First-principles data

When bcc Pb is calculated with r2SCAN+D3(BJ), the calculated energy band gap is 0.0 eV. Measurements on Pb (Fm-3m) find a band gap of 0 eV (a metal, no gap).
When MgO (P42/mnm) (cell parameters taken from ZnO) is calculated with PBEsol, the calculated energy band gap is 3.4 eV. In experiments on unstrained MgO (Fm-3m), the band gap is 7.8 eV (direct).
When CuW (Pmma) (cell parameters taken from WIr) is calculated with r²SCAN, the calculated energy band gap is 0.0 eV.
We ran PBE on Hf2ZrTiO8 (R3m) and found that its calculated energy band gap is 2.0 eV.
We ran r²SCAN on 2H-SiC ((0001) biaxial strain, ε = -0.75%) and found that its calculated energy band gap is 2.6 eV. Measurements on unstrained SiC (P63mc) find a band gap of 3.33 eV (optical).
When cubic perovskite TiPbO3 (Pmmm prior to relaxation) is calculated with r²SCAN, the calculated energy band gap is 1.9 eV.
When NiIr2Si6 (Immm) is calculated with LDA, the calculated energy band gap is 0.0 eV.
When Al3GaO6 (Cm) is calculated with HSE06@PBE, the calculated energy band gap is 5.1 eV. Measurements on Al3GaO6 (alloy, R-3c) find a band gap of 7.88 eV (film, XPS energy-loss onset).